At the optB86b-vdW level, Fe substituting for Pt (next to 12 Pt) in CrPt7 [Fm-3m] (3.57% Fe) shows a density of states within about 0.4 eV of the Fermi energy of 1.214 states/eV per atom, an electron spin polarization in an energy window around E_F of 27.00 %, a total magnetization of the cell of 16.95 Bohr magnetons and a largest local magnetic moment (spin contribution) of 3.110 Bohr magnetons.

At the r2SCAN level, a Pt-for-Ni substitution in cubic Y2NiZn [Fm-3m] (1 in 8) shows a substitution energy E_sub of -2.1 eV.

According to PET-OMat-S (machine-learned potential), YNiCuSi2 [I-4m2] has a formation energy from the elements of -0.7 eV per atom.

According to v2-sregTM, neutral In on the Ga site in monoclinic InGa2AlAs4 [C2/m] (32-atom cell) has a density of states within about 0.4 eV of the Fermi energy of 0.354 states/eV per atom.

At the SevenNet-0 (machine-learned potential) level, the orthorhombic V4NiGa(100) surface [Cmmm] (9.8 Å film) shows a surface formation energy of 2.3 J m⁻².

At the HSE06 level, the trigonal Pb3Sn3S2Se4(10-10) surface [P-3m1] (10.9 Å film) shows a calculated electronic band gap of 0.9 eV.

According to PBEsol, tetragonal FeCo3Al2 [P4/mmm] has a density of states within about 0.4 eV of the Fermi energy of 0.491 states/eV per atom, an electron spin polarization in an energy window around E_F of -7.92 % and a largest local magnetic moment (spin contribution) of 2.812 Bohr magnetons.

At the HSE06 level, the hexagonal LaRhSn(10-10) surface [P-62m] (19.3 Å film) (remark: doubtful: it includes the strain energy of another functional's geometry) shows a surface formation energy of 1.1 J m⁻².

At the HSE06 level, a (10-10)-oriented slab of Y3Rh2Au3 (about 12 Å thick (on the ordered crystal's own axes), with Pd for the outermost Rh) shows a work function Φ of 3.4 eV.

At the GAM level, the hexagonal V2GaC(11-20) surface [P63/mmc] (5.8 Å film) shows a work function Φ of 3.8 eV.

At the RS-DDH level, kyanite (Al2SiO5) [P-1] shows a calculated widest DOS gap near the Fermi level E_F of 9.377 eV and a calculated occupied-unoccupied gap of 9.377 eV. Experimentally, it has a band gap of 9.4 eV (kyanite, 300 K, normal-incidence specular reflectance).

According to r2SCAN+rVV10, Ti2In5 [P4/mbm] has a calculated electronic band gap of 0.0 eV. Measurements on Ti2In5 (P4/mbm) find a band gap of 0 eV (metallic, no gap).

At the PBEsol+SOC level, the tetragonal CaFeNiSi2(100) surface [I-4m2] (5.8 Å film) shows a density of states within about 0.2 eV of the Fermi energy of 0.659 states/eV per atom, a largest local magnetic moment (spin contribution) of 1.817 Bohr magnetons and a magnitude of the largest atomic orbital magnetic moment of 0.046 Bohr magnetons.

According to LDA, the orthorhombic MoCr(010) surface [Cmmm] (6.4 Å film) has a magnetic moment of 0.0 μ_B/atom.

According to HSE06, the monoclinic SrAgTaS4(100) surface [P21/m] (11.8 Å film) has a calculated electronic band gap of 2.8 eV.

According to r2SCAN, chalcopyrite CuGaS2 has a formation energy from the elements of -0.7 eV per atom.

At the v2-sregTM level, the neutral Sb self-interstitial in monoclinic Au3Sb2 [P21/c] (30-atom cell) (remark: doubtful: the cell, or its vacuum, may be too small for this result) shows a density of states within about 0.4 eV of the Fermi energy of 0.408 states/eV per atom.

According to r2SCAN, the rhombohedral MnFe4(0001) surface [R-3m] (12.1 Å film) has a magnetic moment of 2.9 μ_B/atom.

At the r2SCAN level, a neutral Se vacancy (next to 1 Fe, 1 Ga and 2 V) in rhombohedral V3FeGaSe8 [R3m] (26-atom cell) shows a density of states within about 0.4 eV of the Fermi energy of 0.350 states/eV per atom, an electron spin polarization in an energy window around E_F of 21.99 %, a total magnetization of the cell of 12.1 Bohr magnetons and a largest local magnetic moment (spin contribution) of 3.122 Bohr magnetons.

At the HSE06 level, cubic LaOH [F-43m] shows an a-axis lattice constant of 5.657 Å, a crystal density of 5.722 g/cm^3, a mean distance to the closest neighbouring atom of 2.449 Å and a shortest interatomic distance d_min of 2.449 Å.

According to HISS, the (11-20) surface of LuTeH [P-6m2] (3.9 Å film) (remark: doubtful: it includes the strain energy of another functional's geometry) has a surface formation energy of 0.5 J m⁻².

According to mBEEF, orthorhombic Cr4FeAl6 [Immm] (remark: not the ground state) has a density of states within about 0.4 eV of the Fermi energy of 0.407 states/eV per atom, an electron spin polarization in an energy window around E_F of -14.86 % and a largest local magnetic moment (spin contribution) of 3.125 Bohr magnetons.

According to HSE06, an Au-for-Pt substitution in tetragonal K3PtH5 [P4/mbm] (1 in 4) (remark: doubtful: it includes the strain energy of another functional's geometry) has a substitution energy E_sub of 2.9 eV.

According to LDA, the monoclinic In5Sn6(110) surface [C2/m] (10.8 Å film) has a work function Φ of 4.3 eV.